Computed values

DFT-PBEsol gives Mo7Rh in P4/mmm a density of states within about 0.2 eV of the Fermi level of 1.032 states/eV per atom, a shear modulus (Hill average) of 105.1 GPa, a Young's modulus (Hill average) of 280.0 GPa, an elastic constant C11 of 421.3 GPa, an elastic constant C12 of 193.6 GPa and an elastic constant C13 of 210.4 GPa.
PBEsol+SOC predicts that Co2MgSc3 in No. 123 (remark: doubtful) has a density of states within about 0.2 eV of the Fermi level of 0.618 states/eV per atom.
DFT-PBEsol gives Co4FeMn in No. 156 a lowest optical phonon at the zone centre (negative if imaginary) of 80.11 cm⁻¹.
DFT-r2SCAN predicts that InAlPAs in Cc has a formation energy of -0.5 eV/atom.
DFT-r2SCAN gives hexagonal barium bromide (uniaxial [1-100] strain of +3%) a volume of 35 Å³/atom. In experiments on unstrained BaBr2 (Pnma), the volume is 33.90 Å³/atom (diffraction).
DFT-PBEsol gives calcium nitride in No. 164 (+2.4% equibiaxial strain in (10-10)) an energy relative to the unstrained cell of 3.173 meV/atom and a mean in-plane stress, positive in tension of 1.291 GPa.
DFT-r2SCAN predicts that Al3AsP2 in No. 44 has a lattice constant a of 3.918 Å, a lattice constant b of 11.75 Å, a lattice constant c of 5.536 Å, a density of 2.838 g/cm³, a mean distance to the nearest neighbour of 2.382 Å and a shortest distance from Al to its first shell of neighbours of 2.371 Å.
DFT-PBEsol predicts that Ag2Cu2Zn in No. 139 (at the lattice parameters of Pd2Ag2Zn) has a lowest optical phonon at the zone centre (negative if imaginary) of 73.91 cm⁻¹.
DFT-HSE06 predicts that VW3 in No. 63 (remark: doubtful: it includes the strain energy of another functional's geometry) has a formation energy of -0.1 eV/atom.
r2SCAN+D3(BJ) gives 1T-silicon ditelluride in No. 164 (uniaxial [11-20] strain of +1%) a lowest optical phonon at the zone centre (negative if imaginary) of 80.99 cm⁻¹.
r2SCAN+SOC gives Ca2O4V in No. 139 a magnetic moment of 0.1 μB/atom.
DFT-r2SCAN predicts that ordered Ba0.5Sr0.5O2 in No. 59 (superlattice, 2/2 stacking) has a mean electronic relative permittivity of 3.099 and a long-wavelength refractive index (mean over directions) of 1.760.
DFT-PBEsol predicts that Pd2Pt2Zn in No. 12 has a density of states within about 0.4 eV of the Fermi level of 0.981 states/eV per atom.
MACE-MPA-0 (machine-learned potential) predicts that La4Ga2Al4SnGe in Imm2 has a highest zone-centre vibration of the computed cell of 338.4 cm⁻¹.
DFT-HSE06 predicts that LaNi2P2 in No. 139 has a density of states within about 0.2 eV of the Fermi level of 0.280 states/eV per atom.
DFT-PBEsol predicts that BaPbSr2Te4 in No. 10 has a hole mass (harmonic mean over directions) of 0.516 m_e, a shear modulus (Hill average) of 20.08 GPa, a Young's modulus (Hill average) of 50.90 GPa, a Poisson's ratio (Hill average) of 0.268 and a longitudinal speed of sound in a polycrystal of 3.307 km/s.
DFT-r2SCAN gives Ca2Ga2O5 in No. 46 a volume of 12 Å³/atom.
DFT-r2SCAN gives CuGaSSe in No. 24 (at the lattice parameters of CuInSSe) a mean distance to the nearest neighbour of 2.421 Å and a mean distance from the Ga site to its 4 nearest neighbours of 2.450 Å.
DFT-HSE06 gives In3Ir2 in No. 164 a density of states within about 0.2 eV of the Fermi level of 0.487 states/eV per atom, a shear modulus (Hill average) of 57.06 GPa, a Young's modulus (Hill average) of 152.1 GPa, an elastic constant C11 of 225.1 GPa, an elastic constant C12 of 119.2 GPa and an elastic constant C13 of 99.19 GPa.
MACE-MPA-0 (machine-learned potential) gives CaScLi2Ga2 in P-3m1 (remark: without LO-TO splitting) a highest zone-center phonon of 344 cm-1.
DFT-PBEsol gives ordered La3N2Te0.5S0.5 in No. 12 a volume of 21 Å³/atom.
DFT-PBEsol gives Cu3NaS2 in No. 164 (remark: without LO-TO splitting) a highest zone-center phonon of 439 cm-1.
DFT-r2SCAN predicts that AlGa4Ni6Si in No. 139 (remark: without LO-TO splitting) has a highest zone-center phonon of 359 cm-1.
DFT-r2SCAN gives MoCu2 in P6/mmm a calculated band gap of 0.0 eV.
PBEsol+DMFT predicts that GeNi2PdPtSi in No. 99 (uniaxial [110] strain of -2.4%) has a calculated band gap of 0.0 eV.
HISS predicts that FeGa in No. 221 (remark: doubtful: the run may have ended in a false, metastable or unconverged electronic or spin state) has a largest spin moment on one atom of 2.645 μB.
DFT-r2SCAN gives ordered MgS0.4Te0.6 in No. 119 (+1.8% shear deformation between [110] and [001]) a calculated band gap of 2.9 eV.
SevenNet-l3i5 (machine-learned potential) predicts that ordered Cs0.5K0.5BeBr3 in No. 8 (-1.5% equibiaxial strain in (100)) has a volume of 34 Å³/atom.
DFT-HSE06 gives As6BGa3In2 in No. 25 a calculated band gap of 0.7 eV.
DFT (LDA) gives scandium(III) sulfide in No. 164 a volume of 20 Å³/atom.
HISS predicts that CGe2PbSi2 in No. 156 (+2% equibiaxial strain in (11-20)) has an energy relative to the unstrained cell of 10.71 meV/atom and a mean in-plane stress, positive in tension of 4.193 GPa.
DFT-PBEsol gives Fe2NaSe4Tl in No. 5 (remark: doubtful: the gap is so narrow that the bands may be crossed or inverted) a calculated band gap of 0.1 eV.